Simulation summary

Calculations on BiMo₂O₆ (C2/c, #15) with r2SCAN yield an elastic shear modulus of 79 GPa and an elastic modulus (E) of 198 GPa.

When Si3N4 (Fd-3m) is measured, the shear modulus is 148 GPa (γ, spinel, nanoindentation) and the Young's modulus is 583.8 GPa (cubic spinel (gamma), ceramic, Brillouin scattering). With r2SCAN, we obtain for gamma-Si3N4 (Fd-3m) an elastic shear modulus of 274 GPa and an elastic modulus (E) of 640 GPa.

Calculations on Ca₃NTe (Pm3̄m, #221) with r2SCAN yield an elastic shear modulus of 40 GPa and an elastic modulus (E) of 97 GPa.

With r2SCAN, we obtain for ZnGa₂SnN₄ (Pc, #7) an elastic shear modulus of 90 GPa and an elastic modulus (E) of 231 GPa.

With r2SCAN, we obtain for Y₂ZrN₃ (I4/mmm, #139) an elastic shear modulus of 144 GPa and an elastic modulus (E) of 345 GPa.

With r2SCAN, we obtain for Co₄Ni₄IrCu₃ (P3̄m1, #164) an elastic shear modulus of 82 GPa and an elastic modulus (E) of 218 GPa.

Calculations on SrCa₃Lu₈O₁₆ (Pmn2₁, #31) with r2SCAN yield an elastic shear modulus of 75 GPa and an elastic modulus (E) of 188 GPa.

With r2SCAN, we obtain for ThRuC2 (P41) an elastic shear modulus of 57 GPa and an elastic modulus (E) of 156 GPa.